{"formula": "KO3Cl", "sg": "Pnma", "case": "(100) surface, 13.8 Å film", "xc": "r²SCAN", "remark": "doubtful: it includes the strain energy of another functional's geometry", "surface energy σ [J/m²]": 0.1}
{"formula": "BaSrZrGeO₆", "sg": "F4̄3m", "case": "neutral vacant strontium site (Va_Sr), 40-atom cell, from the pure elements", "xc": "MACE-MPA-0+D3(BJ) (machine-learned potential)", "formation energy [eV]": 7.4}
{"formula": "TaSiC2", "sg": "P3m1", "case": "As substituting for C (next to 1 Si and 3 Ta), 1 in 16", "xc": "GGA-PBEsol", "lattice parameter a [Å]": 3.226, "lattice parameter c [Å]": 11.18, "mean dopant-site bond length (CN = 4) [Å]": 2.385, "volumetric strain based on volume per atom [%]": 3.473}
{"formula": "AlBP2", "sg": "Cm", "xc": "GGA-PBE", "average high-frequency dielectric constant": 9.773}
{"formula": "Ta2Co", "sg": "I4/mcm", "case": "(101) surface, 5.8 Å film", "xc": "GGA-PBE", "surface energy σ [J/m²]": 2.8}
{"formula": "Heusler LiPd₂Ge", "sg": "Fm3̄m", "case": "(110) surface, 4.2 Å film", "xc": "r²SCAN", "computed energy band gap [eV]": 0.0, "experiment": "bulk LiPd2Ge (Fm-3m): band gap = 0 eV (a metal, no gap)"}
{"formula": "CaPb3I8", "sg": "P-3m1", "xc": "PBE+D3(BJ)", "average electron effective mass [m_0]": 0.43}
{"formula": "Y₃ScCu₄", "sg": "Im3̄m", "xc": "PET-MAD-S 1.6 (machine-learned potential)", "cell volume per atom [Å^3/atom]": 20}